Simulation summary

* BaSrPdAg in No. 38: DFT-HSE06 E_f -0.47 eV per atom
* Ca3GeF2 in No. 63: MS1 average electron effective mass 0.19 mₑ
* Cu2CrGaO4 in No. 12: DFT-PBEsol calculated electronic band gap 1.06 eV; vs experiment: CuGa0.5Cr0.5O2 (alloy, rhombohedral delafossite, R-3m): optical gap = 3.13 eV (film, 300 K, UV-Vis transmittance)
* CsAlTe2 in C2/c: optPBE-vdW (remark: doubtful) average electron effective mass 0.81 mₑ
* LaTaO4 in I41/a: DFT-r2SCAN lowest ω_opt(Γ) (< 0 if imaginary) 65.09 cm⁻¹
* InGa2AlP4 in No. 160: rev-vdW-DF2 (remark: doubtful: it includes the strain energy of another functional's geometry) E_f -0.40 eV per atom
* Ti3In in No. 123: vdW-DF3-opt1 cell volume per atom 17.7 A^3/atom
* TaTiSi2 in No. 31, in the ZrTiSi2 lattice: HISS density of states within about 0.2 eV of the Fermi energy 0.405 states/eV per atom
* HfRhNiCu in No. 47: DFT-HSE06 E_f -0.61 eV per atom
* NaZnCl3 in No. 148: PBEsol+U+SOC (remark: doubtful) mh* (harmonic average over directions) 1.733 mₑ
* L12 Pt3Pb in No. 221: r2SCAN+SOC density of states within about 0.2 eV of the Fermi energy 0.323 states/eV per atom
* TlSbTeO6 in No. 149: DFT-PBEsol K0 57 GPa
* stannite Cu2ZnGeS4, under uniaxial strain of +2.4% in the [001] direction, other dimensions fixed: SCAN calculated electronic band gap 0.64 eV; vs experiment: unstrained Cu2ZnGeS4 (stannite, I-42m): band gap = 2.25 eV (300 K, direct)
* Li3MoO3F3 in No. 146: DFT-PBEsol E_f -2.54 eV per atom
* Zr4CSb2P in No. 164: rVV10 density of states within about 0.2 eV of the Fermi energy 0.583 states/eV per atom
* Mn2P in No. 140: DFT-r2SCAN calculated electronic band gap 0.00 eV; vs experiment: Mn2P (P-62m): band gap = 0 eV (a metal, no gap)
* ScRuNiGa in No. 216: DFT-PBEsol cell volume per atom 13.9 A^3/atom
* TiNbVW in No. 216: HSEsol+SOC cell volume per atom 15.4 A^3/atom
* Ba3Cu2Cd2As4 in No. 164: DFT-PBEsol C44 30.97 GPa, Poisson's ratio from the Hill-averaged bulk and shear moduli 0.251, speed of sound (longitudinal, polycrystalline) 3.962 km s⁻¹, shear sound speed (polycrystalline) 2.285 km s⁻¹, Debye temperature from elastic wave velocities 257.5 K
* C16 Zr2Ni, under uniaxial strain of +2.25% in the [110] direction, other dimensions fixed: v2-sregTM density of states within about 0.2 eV of the Fermi energy 1.077 states/eV per atom
* In3Ga3Sb2As4 in No. 8: PET-MAD-S 1.6 (machine-learned potential) E_f -0.31 eV per atom
* NaLiCdI4 in No. 10: DFT-PBEsol shear modulus (VRH average) 8.83 GPa, Young's modulus (Voigt–Reuss–Hill average) 22.07 GPa, maximum phonon frequency at Γ (simulation cell) 231.1 cm⁻¹, energy of mixing ΔE_mix (reference states: Na2CdI4 and Li2CdI4, both in space group Cmmm) -0.941 meV per atom, Poisson's ratio from the Hill-averaged bulk and shear moduli 0.249, speed of sound (longitudinal, polycrystalline) 2.373 km s⁻¹
* Hf2S in No. 194, (0001) biaxial strain, ε = -0.75%: DFT-PBEsol energy difference ΔE with respect to the unstrained lattice 1.683 meV per atom, mean in-plane stress (negative in compression) -1.727 GPa
* HfZrTiN3 in No. 187: vdW-DF3-opt1 (remark: doubtful: it includes the strain energy of another functional's geometry) E_f -1.93 eV per atom
* ZrWGeSi3 in No. 99: BEEF-vdW E_f -0.24 eV per atom
* ZrInZn2 in No. 119: DFT-r2SCAN resistivity–mean free path product in the basal plane 10.46 10⁻¹⁶ Ω m², c-axis resistivity scaling figure of merit (ρ0λ) 7.479 10⁻¹⁶ Ω m²
* Li2TlAsI6 in No. 148: DFT-r2SCAN εs 21.0
* GeTe2 in No. 14, under 6 GPa: r2SCAN+D3(BJ) calculated electronic band gap 0.00 eV; vs experiment: GeTe2 (phase not stated): optical gap = 0.84 eV (film, annealed at 60 °C, partly crystallised, Tauc plot)
* Na2HgSiS2Se2 in No. 5: PET-OMAD-S+D3(BJ) (machine-learned potential) cell volume per atom 21.9 A^3/atom
* SnGe3 in P-4m2: DFT-r2SCAN cell volume per atom 25.8 A^3/atom
* Zn2C3 in No. 12: CAM-B3LYP (remark: doubtful) cell volume per atom 11.8 A^3/atom
* InAlN2 in P3m1, at 7.5 GPa: DFT-r2SCAN cell volume per atom 12.4 A^3/atom